With DFT (PBEsol), we obtain for MgZr2O5 (Cmcm, No. 63) a cell volume per atom of 13.4 Å3/atom.
Calculations on AgCuHgSnTe4 (I-4, No. 82) (under 2 GPa pressure) with HSE06 hybrid DFT yield a computed VBM–CBM gap of 0.41 eV.
Calculations on WPt3S8 (P-3m1) with rVV10 yield a cell volume per atom of 19.4 Å3/atom.
Calculations on W3MoS3Se5 (P3m1) with PET-OMAD-S+D3(BJ) (machine-learned potential) yield a lowest zone-center optical phonon frequency (negative if imaginary) of 22.11 cm^-1.
With PET-OMAD-S (machine-learned potential), we obtain for Cd2BeS2Te (P3m1) a cell volume per atom of 23.8 Å3/atom.
Calculations on LaWN3 (Pmc21) (on the lattice of YWN3) with HISS yield a computed VBM–CBM gap of 2.68 eV. Experiment gives unstrained LaWN3 (R3c) a band gap of 1.2 eV (powder).
Calculations on TaW2Mo3 (P4/mmm) with HSE06 hybrid DFT yield an elastic tensor component C33 of 513.8 GPa, an elastic tensor component C44 of 118.3 GPa, a νH of 0.293, a longitudinal wave speed cL in a polycrystal of 5.717 km s⁻¹, a transverse acoustic velocity vT in polycrystalline form of 3.095 km s⁻¹ and an elastic Debye temperature θD of 408.9 K.
Calculations on Ga2Al2TeSe5 (P1, No. 1) with DFT (PBEsol) yield a ⟨ε∞⟩ of 7.490 and a directionally averaged long-wavelength refractive index of 2.737.